First-principles data

CsRb2TaO8 (space group I-42m) | DFT (LDA) | density 5.255 g/cm³ | mean distance to the nearest neighbour 1.845 Å | lattice constant a 7.017 Å | lattice constant c 7.865 Å | mean distance from Rb to its 8 nearest neighbours 2.941 Å | mean distance from Cs to its 8 nearest neighbours 2.885 Å
SnTiS3Se (space group P3m1), Te dopant on a Se site (Te_Se), 1/4 substitution | PET-OMat-S+D3(BJ) (machine-learned potential) | substitution energy 0.51 eV
GaInNAs, (11-20) slab, roughly 7 angstroms thick, using the ordered phase's crystallographic axes, outermost arsenic atoms replaced by antimony | DFT-PBEsol | ionization potential 4.41 eV
CoSi2, (110) film, about 11 Å thick | WC | density of states within about 0.2 eV of the Fermi level 0.451 states/eV per atom
Cu2Cs6SO (space group P-3m1) | DFT-PBE (remark: doubtful: it includes the strain energy of another functional's geometry) | energy of mixing from Cs3CuO and Cs3CuS in the P63/mmc structure -4.849 meV/atom
AlInSc2N4 (space group C2/m), (010)-oriented surface, 6.4 Å thick film | DFT-PBE | computed smallest direct gap 0.488 eV
VMnSi2 (space group P21), (100)-oriented surface, 4.6 Å thick film | DFT-PBE | largest spin moment on one atom 0.001 μB
Bi2Mg2Ca (space group P-3m1), (0001)-oriented surface, 15.2 Å thick film | WC (remark: doubtful: it includes the strain energy of another functional's geometry) | surface energy 0.55 J/m²
β-Si3N4 (space group P63/m), (0001) surface, 5.8 Å film | LAK | ionization potential 6.44 eV
SnPt2Li (space group P63/mmc), (10-10)-oriented surface, 3.9 Å thick film | DFT-PBE | mean distance to the nearest neighbour 2.598 Å | distance between the film's outermost nuclei 2.499 Å | shortest distance between two atoms 2.542 Å
Nb3CN2 (space group I4/mmm), Ta dopant on a Nb site (Ta_Nb) (next to 1 C and 5 N), Ta doping level: 6.67% | DFT-PBE (remark: doubtful: the cells may differ in a second way, such as a distortion that only some of them made, so their differences needn't come from the stated change) | density of states within about 0.4 eV of the Fermi level 0.394 states/eV per atom
MoWS4 (space group Cm), nanosheet, 1L | PBE+D3(BJ) | computed band gap 1.80 eV [experimental value: MoWS4 (alloy, P63/mmc): band gap 2.2 eV (1 layer, 300 K, scanning tunnelling spectroscopy)]